Calculated properties

SiGe in Pmma, +1% biaxial strain in the (001) plane / GGA-PBEsol (remark: without LO-TO splitting) / maximum zone-center phonon frequency (no LO-TO splitting): 472 cm⁻¹; vs expt.: Si0.5Ge0.5 (diamond-type random alloy, Fd-3m): highest zone-centre phonon 490 cm⁻¹ (film, 300 K, Raman scattering)
Mg<sub>2</sub>PtPd intermetallic in Fm-3m, -0.5% uniaxial strain along [111] / DFT-LDA / average DOS within approximately ±0.2 eV of the Fermi level: 0.356 states/eV per atom / average Fermi velocity: 7.959 10⁵ m/s